First-principles data

compound & space group & measured & method & mean atomic volume [Å³/atom] \\
\hline
tetragonal LaCoGe & P4/nmm & volume = 20.60 Å³/atom (diffraction) & GGA-PBEsol & 19.8 \\
Sc7O8 & Fm-3m & - & r²SCAN & 11.4 \\
Li6Cu4Be5TiSn4S20 & I-4 & - & HSE & 18.9 \\
monoclinic ordered Mg$_{0.5}$Zn$_{0.5}$BeTe$_2$ & Pc & - & r²SCAN & 26.6 \\
orthorhombic Ir$_2$In$_2$Sn & Pcca & - & r²SCAN & 19.6 \\
trigonal ordered KMo$_3$Se$_{1.5}$S$_{1.5}$ & P$\bar{3}$ & - & GGA-PBEsol & 21.7 \\
Sc3Mg2Zr2Nb4Al9 & R3m & - & r²SCAN & 18.1 \\
trigonal Ta$_{15}$SnGeC$_{14}$ & P3m1 & - & r²SCAN & 12.0 \\
BaSrPt & R-3m & - & rev-vdW-DF2 & 40.4 \\
monoclinic Sc$_{11}$W$_5$O$_{32}$ & P2 & - & r²SCAN+U & 11.6 \\
MgNiAl6V8O32 & R3 & - & r²SCAN+rVV10 & 12.3 \\
orthorhombic Nb$_6$Si$_5$ & Ibam & - & r²SCAN & 15.7 \\
monoclinic ordered KTa$_{0.5}$Nb$_{0.5}$O$_3$ & Cm & - & HSE & 12.8 \\
orthorhombic AgTaMoS$_4$ & Cmcm & - & r²SCAN & 19.4 \\
orthorhombic Y$_6$Ni$_2$Sn & Immm & - & r²SCAN & 25.8 \\
Ti15TeO32 & Fmm2 & - & r²SCAN & 10.6 \\
orthorhombic Rb$_3$Mg$_2$ZnAs$_3$ & Cmcm & - & HSE06+D3 & 28.9 \\
cubic HgS & Pm$\bar{3}$n & HgS (F-43m): volume = 25.05 Å³/atom (diffraction) & r²SCAN & 32.3 \\
monoclinic ScHf$_5$O$_{11}$(OH) & P2$_1$/c & - & r²SCAN & 11.0 \\
Co3Sn2S2 & R-3m & volume = 15.54 Å³/atom (diffraction) & r²SCAN & 15.4 \\
monoclinic Ag$_2$ZnSiO$_4$ & Pc & volume = 12.98 Å³/atom (diffraction) & r²SCAN & 13.0 \\
orthorhombic Fe$_3$Co$_2$Ge$_3$ & Cmcm & - & r²SCAN & 12.4 \\
tetragonal Zr$_2$MnSb$_3$ & P$\bar{4}$m2 & - & r²SCAN & 23.0 \\
rhombohedral ordered Hf$_{0.5}$Ti$_{0.5}$C & R$\bar{3}$m & - & GGA-PBEsol & 11.1 \\
MnP-type WP & Pnma & volume = 14.39 Å³/atom (diffraction) & r²SCAN & 14.5 \\
orthorhombic Mg$_4$TiNbRh$_4$ & Cmmm & - & r²SCAN & 16.4 \\
hexagonal Ta$_3$S$_4$ & P6$_3$/m & - & r²SCAN & 19.2 \\
tetragonal Ir$_5$Zn$_2$SiB$_2$ & P4/mbm & - & r²SCAN & 12.4 \\
Sc6Zr21C26 & Fm-3m & - & r²SCAN & 13.3 \\
tetragonal Dy$_3$NpO$_8$ & I4/mmm & - & r²SCAN & 12.3 \\
orthorhombic Sc$_4$As$_3$Se & Cmmm & - & r²SCAN & 20.5 \\
tetragonal Ca$_4$Mg$_2$RuO$_4$ & I4/mmm & - & r²SCAN+rVV10 & 14.5 \\